Computed values

monoclinic TlGaSe2
functional: r2SCAN+rVV10, corrected for spin-orbit coupling
calculated Eg^dir: 1.37 eV

paratellurite (TeO2)
functional: B3LYP
calculated Eg^dir: 4.47 eV
experiment: smallest direct gap 3.79 eV (alpha-TeO2 (paratellurite), powder, diffuse reflectance spectroscopy)

K3B6O10Br (space group R3m)
functional: r2SCANh
calculated Eg^dir: 6.67 eV

La3LuSe6 (space group Pnnm), on the r2SCAN+rVV10 structure
functional: LC-ωPBE
calculated Eg^dir: 5.37 eV
experiment: band gap 1.26 eV (powder, diffuse reflectance)

CsB3O5 (space group P2_12_12_1)
functional: r2SCAN0
calculated Eg^dir: 8.36 eV
experiment: optical gap 7.42 eV (absorption edge)

Ag2MoI4O14 (space group C2/c), on the r2SCAN structure
functional: HISS
calculated Eg^dir: 3.90 eV

In4(P2S6)3 (space group P2_1/c), on the r2SCAN+rVV10 structure
functional: an optimally tuned hybrid with spin-orbit coupling
calculated Eg^dir: 3.12 eV

Tl2Hg3Se4 (space group C2/c)
functional: HSE06
calculated Eg^dir: 2.33 eV
experiment: optical gap 1.57 eV (at an unstated temperature)